Simulation summary

With DFT-PBE, we obtain for SnC3O8 (space group C2) a theoretical min. direct gap of 2.415 eV.
Calculations on rock-salt LaN (space group Fm3̄m, no. 225) with MACE-MPA-0 (machine-learned potential) yield an isotropic shear modulus μ (Hill approximation) of 61.67 GPa, a Hill Young's modulus EH of 158.7 GPa, an elastic modulus C11 of 194.1 GPa, an elastic modulus C12 of 88.96 GPa, an elastic modulus C44 of 68.64 GPa and an isotropic Poisson ratio (VRH) of 0.287.
With MS2, we obtain for CsI (space group Pm-3m) (on the lattice of CsBr) a theoretical min. direct gap of 4.312 eV. When CsI (B2 (CsCl type), Pm-3m) is measured, the band gap is 6.4 eV (at zero pressure).
With DFT-PBEsol, we obtain for Hf₇ZrN₈ (space group P6̄m2, no. 187) ((101̄0) biaxial strain, ε = +1%) a density of states within about 0.4 eV of the Fermi energy of 0.249 states/eV per atom, an E(ε) − E(0) of 4.245 meV per atom and a ⟨σ∥⟩ (tension positive) of 5.991 GPa.
With DFT-HSE06, we obtain for Au₂ZnSnS₄ (space group I4̄2m, no. 121) a theoretical min. direct gap of 0.280 eV.
Calculations on ζ′-Au₅Sn ((101̄0) biaxial strain, ε = -0.8%) with MACE-MPA-0 (machine-learned potential) yield a mean atomic volume of 19.0 Å³ per atom. In the lab, unstrained Au5Sn (R32) shows a volume of 17.88 Å³/atom (diffraction).
With DFT-r2SCAN, we obtain for tetragonal WO₃ (space group P4/ncc, no. 130) a relative energy vs. the P21/c polymorph of 5.18 meV per atom.
With DFT-PBEsol, we obtain for Cu₂AuIn (space group F4̄3m, no. 216) (pressure: 4 GPa) an a-axis length of 6.198 angstrom, a D_calc of 12.24 g/cc, a ⟨dNN⟩ of 2.684 angstrom, a minimum first-shell coordination distance d_min of In of 2.684 angstrom, a longest In bond length in the first coordination shell of 2.684 angstrom and a volumetric change of -2.710 %.
With DFT-PBEsol, we obtain for Zn₂SeTe (space group R3m, no. 160) a compression modulus of 57 GPa.
Calculations on AgCu₃O₂ (space group Cmce, no. 64) ((001) biaxial strain, ε = -1%) with PET-OMAD-S (machine-learned potential) yield a mean atomic volume of 13.8 Å³ per atom.
With DFT (LDA), we obtain for Hf₂ZrGeO₈ (space group Cm, no. 8) (remark: doubtful) a directionally averaged hole effective mass (harmonic mean) of 4.897 m_0.
Calculations on K4ZnPAs (space group R3m) with DFT-PBE (remark: doubtful) yield an average ε∞ of 4.887.